According to DFT (PBE), Na6SbBi (space group P-6m2) (+0.5% uniaxial strain along [1-100]) has a minimum optical phonon frequency ω_min at the Γ point (imaginary modes negative) of 37.02 1/cm.
According to PET-OMat-S (machine-learned potential), Ti2NbC2N (space group I4mm) has a V/N of 10 Å³ per atom.
At the DFT (PBE) level, PdNiSi2 (space group Pmn2_1, no. 31) (+5.4% shear strain between [001] and [100]) shows a ⟨dNN⟩ of 2.343 angstrom, a shortest Ni–neighbor distance in the first coordination shell of 2.329 angstrom and a maximum distance from Ni to its first-shell neighbors of 2.907 angstrom.
According to SevenNet-0 (machine-learned potential), Mg6Se5Te (space group P3m1, no. 156) has a G_Hill of 16.90 GPa, an E_VRH of 44.82 GPa, an elastic tensor component C11 of 68.43 GPa, an elastic tensor component C12 of 34.08 GPa, an elastic tensor component C13 of 28.08 GPa and an elastic tensor component C33 of 69.19 GPa.
At the DFT (PBE) level, Fe2CoMn (space group R3m) (-1.5% biaxial strain in the (0001) plane) (remark: doubtful) shows an out-of-plane strain normal to (0001) of -0.520 %.
According to HSE06 hybrid DFT, cubic perovskite CsHgF3 has a calculated band gap of 2.4 eV.
At the PET-MAD-S 1.6 (machine-learned potential) level, β-Ti3Au (space group Pm-3n) (-2% biaxial strain in the (001) plane) shows a V/N of 16 Å³ per atom. When unstrained Ti3Au (Pm-3n) is measured, the volume is 16.54 Å³/atom (diffraction).
According to GLLB-SC, ordered GaP0.875Sb0.125 (space group Cm, no. 8) (+4.5% uniaxial strain along [010], other dimensions held) has an effective mass of electrons of 0.16 m_0.
At the GLLB-SC level, ordered AlAs0.25Sb0.75 (space group Cm, no. 8) shows an effective mass of electrons of 0.30 m_0.
According to r2SCAN meta-GGA, ReVS4 (space group P-3m1, no. 164) has a density of states N(E) averaged over approximately EF ± 0.4 eV of 0.511 states/eV per atom, a spin polarization P close to the Fermi level of -1.26 % and a largest local spin magnetic moment μ_spin of 0.726 μB.
According to DFT-LDA, HfZrO4 (space group P21/c) has an E_form of -3.9 eV atom⁻¹.
At the DFT (PBE) level, copper gallium oxide (space group Cmmm, no. 65) (started as Cmmm (form 1)) shows a V/N of 13 Å³ per atom. As measured, CuGaO2 (R-3m) has a volume of 11.32 Å³/atom (diffraction).
At the DFT (PBE) level, HfMo4N5 (space group C2/m, no. 12) (remark: doubtful: it includes the strain energy of another functional's geometry) shows an E_form of -0.5 eV atom⁻¹.
At the revPBE level, Al4PAs2Sb (space group Pm, no. 6) shows a reciprocal of the direction-averaged inverse hole effective mass of 0.286 m_0.
According to DFT (PBEsol), ordered MgSe0.75Te0.25 (space group Cm, no. 8) (-3% biaxial strain in the (001) plane) has a total energy per atom referenced to zero strain of 9.507 meV atom⁻¹ and an average in-plane stress (tensile positive) of -1.850 GPa.
According to DFT (PBEsol), In2NiAg (space group F-43m) has an E_form of 0.3 eV atom⁻¹.